the silver cadmium gallium selenide AgCd2GaSe4 (I-4) was studied in HLE17, where its theoretical band gap equals 1.19 eV. Experiment gives AgCd2GaSe4 (Pmn21) a band gap of 1.7 eV (293 K, optical absorption edge). Within DFT-HSE06, MgCd4S3Te2 (I-4m2) is found to have a theoretical smallest direct gap of 1.792 eV. GeSb2S2Te2 (R3m) was studied in optB88-vdW, where its elastic constant C44 equals 23.54 GPa and its Poisson's ratio (Hill average) equals 0.250. SrHfSe3 (P-1) was studied in DFT-PBEsol, where its elastic Debye temperature equals 185.2 K. Within DFT-HSE06, K4SiGeP4 (I222) is found to have a density of 2.263 g/cm³, a mean distance to the nearest neighbour of 2.710 Å, a lattice constant a of 6.230 Å, a lattice constant b of 6.904 Å, a lattice constant c of 13.00 Å and a mean distance from the P site to its 2 nearest neighbours of 2.310 Å. the titanium tungsten nitride Ti3WN2 (Imma) was studied in DFT-HSE06, where its formation energy equals -1.09 eV per atom. PbBiO2F (P21/m) ([001] axis strained uniaxially by +0.75%) was studied in DFT-PBEsol, where its volume equals 18.1 Å³ per atom. Within DFT-HSE06, WMoVC3 (P-6) is found to have a volume of 9.8 Å³ per atom.